DFT results

With PBE+D3(BJ), we obtain for Sb_{Sn} in TiSnSe4 (P3m1, trigonal) (substitution level 1/4) a lattice parameter along the a axis of 3.680 Å, a lattice parameter c of 12.06 Å, an avg. dopant–NN distance (6 neighbors) of 2.726 Å and a per-atom volume change ΔV/V0 of 0.205 %.
Calculations on SiC (P63/mmc, hexagonal) with PBEsol yield a lattice parameter along the a axis of 2.859 Å, a lattice parameter c of 4.743 Å, a ρ_calc of 3.966 g/cm^3, a nearest-neighbor distance averaged over all atoms of 2.032 Å and a smallest interatomic separation of 2.032 Å. As measured, SiC (phase not stated) has a density of 3.2 g/cm³ (fiber).
Calculations on HfZrSnSe6 (P3m1, trigonal) with PBE+D3(BJ) yield a lattice parameter along the a axis of 3.768 Å and a lattice parameter c of 18.18 Å.
With r²SCAN, we obtain for orthorhombic BaCl2 (Pnma) a lattice parameter along the a axis of 7.895 Å, a b-axis lattice constant of 4.745 Å, a lattice parameter c of 9.464 Å, a ρ_calc of 3.901 g/cm^3, a nearest-neighbor distance averaged over all atoms of 3.126 Å and a smallest interatomic separation of 3.074 Å. Measurements on BaCl2 (Pnma) find a = 7.865, b = 4.731, c = 9.421 Å (quoted from Brackett et al., on the paper's own axes) and a density of 3.82 g/cm³.
With PBEsol, we obtain for GeSi7 (Pmm2, orthorhombic) a lattice parameter along the a axis of 3.868 Å, a b-axis lattice constant of 7.742 Å, a lattice parameter c of 5.461 Å, a ρ_calc of 2.734 g/cm^3, a nearest-neighbor distance averaged over all atoms of 2.360 Å and a mean bond length at the Ge site for 4-fold coordination of 2.398 Å.
Calculations on SnPbSe2 (P4/mmm, tetragonal) with PBEsol yield a lattice parameter along the a axis of 4.266 Å and a lattice parameter c of 6.028 Å.
Calculations on As_{Se} (site 1 of 4) in W3MoSe8 (Pmm2, orthorhombic) (substitution level 1/16) with PBE+D3(BJ) yield a lattice parameter along the a axis of 3.289 Å, a b-axis lattice constant of 12.59 Å, a lattice parameter c of 5.698 Å, an avg. dopant–NN distance (3 neighbors) of 2.529 Å and a per-atom volume change ΔV/V0 of -0.845 %.
Calculations on As_{O} (5-fold site) in BaSrTi2O6 (I4mm, tetragonal) (doped with 4.17% arsenic) with PBE yield a lattice parameter along the a axis of 5.509 Å, a lattice parameter c of 9.588 Å, an avg. dopant–NN distance (2 neighbors) of 2.475 Å and a per-atom volume change ΔV/V0 of 13.00 %.
With r2SCAN+D3(BJ), we obtain for Nb_{Ta} (8-fold site) in Ta2Se (P4/nmm, tetragonal) (substitution level 1/16) a lattice parameter along the a axis of 3.368 Å, a lattice parameter c of 9.902 Å, an avg. dopant–NN distance (8 neighbors) of 2.782 Å and a per-atom volume change ΔV/V0 of -0.069 %.
Calculations on Se substituting for Br (site 2 of 2) in CsBrF4 (C2/m) (1 in 4) with PBEsol yield a lattice parameter along the a axis of 8.854 Å, a b-axis lattice constant of 12.26 Å, a lattice parameter c of 5.569 Å, an avg. dopant–NN distance (4 neighbors) of 1.908 Å and a per-atom volume change ΔV/V0 of -0.294 %.
Calculations on N substituting for O (2-fold site) in CuAlSnO4 (Imma) (12.5% N) with PBE yield a lattice parameter along the a axis of 5.834 Å, a b-axis lattice constant of 6.255 Å, a lattice parameter c of 8.779 Å, an avg. dopant–NN distance of 1.894 Å and a per-atom volume change ΔV/V0 of -0.331 %.
With r2SCAN+D3(BJ), we obtain for N_{S} (site 5 of 6) in NbSnS3Se (Cm, monoclinic) (substitution level 1/18) a lattice parameter along the a axis of 13.42 Å, a b-axis lattice constant of 3.581 Å, a lattice parameter c of 12.98 Å, an avg. dopant–NN distance of 1.834 Å and a per-atom volume change ΔV/V0 of -1.633 %.
With PBE, we obtain for Sn_{Ga} (site 1 of 4) in Ga4AlAs5 (R3m, rhombohedral) (substitution level 1/12) a lattice parameter along the a axis of 4.118 Å, a lattice parameter c of 50.15 Å, an avg. dopant–NN distance (4 neighbors) of 2.673 Å and a per-atom volume change ΔV/V0 of 2.642 %.
Calculations on W_{Mo} in HfMoSi2C4 (P3m1, trigonal) (substitution level 1/4) with PBE yield a lattice parameter along the a axis of 3.236 Å, a lattice parameter c of 11.02 Å, an avg. dopant–NN distance (4 neighbors) of 2.033 Å and a per-atom volume change ΔV/V0 of 0.067 %.
Calculations on GeSb2Te4 (R-3m, rhombohedral) with PBEsol yield a lattice parameter along the a axis of 4.248 Å, a lattice parameter c of 38.80 Å, a ρ_calc of 6.791 g/cm^3, a nearest-neighbor distance averaged over all atoms of 2.982 Å and a smallest interatomic separation of 2.933 Å. Experimentally, it has a = 4.252, c = 41.13 Å (21-layer polytype, powder, X-ray diffraction) and a density of 6.467 g/cm³ (stable, layered, calculated from lattice parameters).
Calculations on In_{Mg} in kieserite-type MgH2SeO5 (substitution level 1/4) with PBEsol yield a lattice parameter along the a axis of 6.936 Å, a b-axis lattice constant of 8.313 Å, a lattice parameter c of 7.769 Å, an avg. dopant–NN distance (6 neighbors) of 2.225 Å and a per-atom volume change ΔV/V0 of 4.119 %.
With PBEsol, we obtain for O_{N} (next to 4 Sc and 2 Y) in YScN2 (P4/mmm, tetragonal) (substitution level 1/16) a lattice parameter along the a axis of 3.316 Å, a lattice parameter c of 4.658 Å, an avg. dopant–NN distance (6 neighbors) of 2.385 Å and a per-atom volume change ΔV/V0 of -0.227 %.
With PBE+D3(BJ), we obtain for In substituting for Mo in WMoS4 (P-6m2) (under -3% of biaxial strain in the (0001) plane, 1 in 4) a lattice parameter along the a axis of 3.056 Å, a lattice parameter c of 12.30 Å, an avg. dopant–NN distance (6 neighbors) of 2.536 Å and a per-atom volume change ΔV/V0 of 0.657 %.
Calculations on CdZn3O4 (P3m1, trigonal) with PBE yield a lattice parameter along the a axis of 3.349 Å and a lattice parameter c of 11.03 Å.
Calculations on CdZnTe2 (P3m1, trigonal) with PBEsol yield a lattice parameter along the a axis of 4.410 Å, a lattice parameter c of 7.302 Å, a ρ_calc of 5.846 g/cm^3, a nearest-neighbor distance averaged over all atoms of 2.673 Å and a smallest interatomic separation of 2.628 Å.
With r²SCAN, we obtain for Sn_{Al} in SrAl2Si2 (P-3m1, trigonal) (substitution level 1/12) a lattice parameter along the a axis of 4.223 Å, a lattice parameter c of 7.410 Å, an avg. dopant–NN distance (4 neighbors) of 2.647 Å and a per-atom volume change ΔV/V0 of 1.250 %.
Calculations on GeSb2STe3 (R3m, rhombohedral) with rev-vdW-DF2 yield a lattice parameter along the a axis of 4.184 Å, a lattice parameter c of 40.40 Å, a ρ_calc of 5.947 g/cm^3, a nearest-neighbor distance averaged over all atoms of 2.917 Å and a mean interlayer spacing ⟨d⟩ of 13.46 Å.
With PBE+D3(BJ), we obtain for S substituting for N (site 2 of 6) in AlInN2 (P3m1) (1 in 24) a lattice parameter along the a axis of 3.076 Å, a lattice parameter c of 16.18 Å, an avg. dopant–NN distance (6 neighbors) of 2.404 Å and a per-atom volume change ΔV/V0 of 3.246 %.
Calculations on Zr3Ti4PdSi8 (Pm, monoclinic) with PBE yield a lattice parameter along the a axis of 8.513 Å, a b-axis lattice constant of 3.702 Å, a lattice parameter c of 8.529 Å and a conventional-cell β of 106.2 degrees.